DFT results

1. alpha-AlF3, applied [1-100]–[11-20] shear of +1.5%: optB88-vdW calculated E_g (direct) 7.843 eV [experiment: unstrained AlF3 (R-3c): band gap = 11.0 eV (approximate value)]
2. HfZrS4 (space group P-3m1, no. 164), uniaxial strain ε = -2.4% along [1-100]: GW (G0W0 from PBE) calculated E_g (direct) 2.308 eV
3. SiO2 (space group P1, no. 1), +2% (001) biaxial strain: Tersoff (force field) V/N 18.9 Å3/atom [experiment: unstrained SiO2 (P1): volume = 14.74 Å³/atom (diffraction)]
4. CaCrB3O7 (space group Cmme): PBE+U total magnetic moment per atom 0.25 μ_B/atom
5. BaMg2Bi2 (space group P-3m1, no. 164): PBE (remark: doubtful: the cell isn't fully relaxed) formation enthalpy -0.62 eV per atom
6. NdPt2Si2 (space group I4/mmm, no. 139): PBEsol volumetric mass density 11.44 g/cc, average distance from each atom to its closest neighbor 2.559 Å, unit-cell parameter a 4.105 Å, unit-cell parameter c 10.17 Å, average Pt-site bond length (4 nearest neighbors) 2.461 Å
7. GeS (space group R3m, no. 160): PET-OMat-S (machine-learned potential) modulus of rigidity (Hill average) 22.85 GPa, VRH-averaged elastic modulus E 57.00 GPa, elastic stiffness constant C11 88.06 GPa, elastic stiffness constant C12 25.49 GPa, elastic stiffness constant C13 28.99 GPa, elastic stiffness constant C33 34.11 GPa
8. KBiTi2O6 (space group Fm-3m, no. 225), at p = 2 GPa: SevenNet-0 (machine-learned potential) V/N 11.9 Å3/atom
9. SnSi7C8 (space group P3m1): GFN1-xTB (tight binding) V/N 11.5 Å3/atom
10. Sr2ZrSnO6 (space group I4/m): PBEsol electron effective mass m* 0.51 m₀
11. Co6GeSi5 (space group Pmm2): AM05 total magnetic moment per atom 0.13 μ_B/atom
12. NbMoS3 (space group P2_1/m, no. 11): r2SCAN V/N 17.3 Å3/atom
13. CdMn2ZnTe4 (space group R3m): SevenNet-l3i5 (machine-learned potential) modulus of rigidity (Hill average) 12.31 GPa, VRH-averaged elastic modulus E 33.31 GPa, elastic stiffness constant C11 53.45 GPa, elastic stiffness constant C12 27.91 GPa, elastic stiffness constant C13 27.84 GPa, elastic stiffness constant C33 68.67 GPa
14. O3-NaCoO2 (space group R-3m, no. 166), at p = 5 GPa: PBE (remark: doubtful) calculated energy gap 0.94 eV
15. RuSi (space group F-43m, no. 216): HSE06@PBE calculated energy gap 0.36 eV [experiment: RuSi (P213): band gap = 0.26 eV (electrical transport)]
16. Ba2GdWO6 (space group I4/mmm, no. 139): PBE+U unit-cell parameter a 6.108 Å, unit-cell parameter c 8.482 Å
17. C, two-dimensional crystal, uniaxial Δa/a_0 = +3% at fixed transverse dimensions, with a the shortest lattice vector: LDA strain energy E_s 25.00 meV/atom, in-plane uniaxial stress (+ tensile, − compressive) 10.06 N/m
18. NaCuSc2Te4 (space group P4/mmm, no. 123): PET-OMAD-S (machine-learned potential) frequency of the lowest Γ-point optical mode (negative values denote imaginary frequencies) -63.22 1/cm
19. Heusler LiAg2Sn (space group Fm-3m): PET-MAD-S 1.6 (machine-learned potential) V/N 18.1 Å3/atom [experiment: volume = 17.90 Å³/atom (293 K, diffraction)]
20. Ni3Sn4 (space group C2/m, no. 12), +0.5% (001) biaxial strain: PBEsol V/N 17.6 Å3/atom [experiment: unstrained Ni3Sn4 (C2/m): volume = 17.86 Å³/atom (diffraction)]
21. monoclinic NiP2 (space group C2/c): PBE Debye temperature from elastic constants 523.8 K
22. As2O3, two-dimensional crystal: HSE06 calculated energy gap 5.59 eV
23. Sn4STe3 (space group Pm): revTPSS (remark: doubtful: it includes the strain energy of another functional's geometry) formation enthalpy -0.34 eV per atom
24. Zr2CN (space group P4/mmm), +1.5% uniaxial strain along [100]: PBEsol density of states at the Fermi energy 0.243 states/eV per atom, average v_F 7.940 10⁵ m/s, strain energy E_s 3.480 meV/atom, uniaxial stress (+ tensile, − compressive) 6.071 GPa
25. In2SbAs (space group P4mm, no. 99): PBE+D3(BJ) (remark: doubtful) mean density of states in a window of roughly ±0.2 eV centred on E_F 0.211 states/eV per atom
26. In4P2AsSb (space group I-42m): r2SCAN calculated energy gap 0.23 eV
27. Pt4Ni4Ge3Ti5 (space group Pm): PBEsol first-shell ⟨d⟩ at the Ti site 2.654 Å
28. Bi2TeSe (space group P3m1, no. 156): PBE+D3(BJ) unit-cell parameter a 4.323 Å, unit-cell parameter c 23.14 Å, volumetric mass density 8.307 g/cc, average distance from each atom to its closest neighbor 3.017 Å, minimum distance from Bi to its nearest neighbors 2.902 Å, longest center-to-vertex distance in the Bi coordination polyhedron 3.367 Å
29. Ti2V2Mn2FeCo (space group P4mm): SevenNet-0 (machine-learned potential) formation enthalpy -0.33 eV per atom
30. WTiO4 (space group Cmmm): PBE mean density of states in a window of roughly ±0.2 eV centred on E_F 0.625 states/eV per atom
31. BaSrZr2O6 (space group Imm2), -1% biaxial strain in the (010) plane: SevenNet-l3i5+D3(BJ) (machine-learned potential) strain energy E_s 3.165 meV/atom, direction-averaged in-plane stress σ_ip (positive for tension) -3.519 GPa
32. Ti3Ru5RhAl3 (space group P4mm, no. 99): PBE calculated energy gap 0.00 eV